Computed values

When Ti₂MoRh (Pm-3m, No. 221) is calculated with vdW-DF3-opt1, the theoretical Eg is 0.0 eV. We ran DFT-HSE06 on Ti₃Sn (Pm-3m, No. 221) (biaxially strained by +1.6% in the (001) plane, cell otherwise fixed) and found that its mean magnitude of the group velocity on the Fermi surface is 2.248 10⁵ m/s, its energy relative to the unstrained structure is 7.473 meV per atom and its ⟨σ∥⟩ (tension positive) is 3.928 GPa. When Mo₅Ge₃ (I4/mcm, No. 140) (uniaxially strained by -0.75% along [001]) is calculated with DFT-r2SCAN, the lattice constant a is 9.865 Å, the cell length c is 4.921 Å, the density is 9.675 g/cm^3, the nearest-neighbor distance averaged over all atoms is 2.552 Å, the shortest center-to-vertex distance in the Ge coordination polyhedron is 2.461 Å and the longest center-to-vertex distance in the Ge coordination polyhedron is 2.804 Å. As measured, unstrained Mo5Ge3 (I4/mcm) has a = 9.845, c = 4.965 Å (single crystal, single-crystal diffraction). When GdOCl (P4/nmm, No. 129) is calculated with B3LYP, the theoretical Eg is 6.2 eV. We ran PET-OMAD-S (machine-learned potential) on Zn₂Sb₂O₇ (C2/m, No. 12) (remark: without LO-TO splitting) and found that its highest Γ-point phonon frequency is 897 1/cm. We ran DFT-PBEsol on Pt₅Cu₇ (Cm, No. 8) and found that its formation enthalpy is -0.1 eV atom⁻¹. We ran DFT-PBEsol on Rh₄Ir (R-3m, No. 166) and found that its formation enthalpy is 0.0 eV atom⁻¹. When Pb₂Sn₂HgS₅ (Cm, No. 8) (biaxial ε∥ = +0.5%, (001) plane) is calculated with DFT-r2SCAN, the energy relative to the unstrained structure is 0.183 meV per atom and the ⟨σ∥⟩ (tension positive) is 0.278 GPa.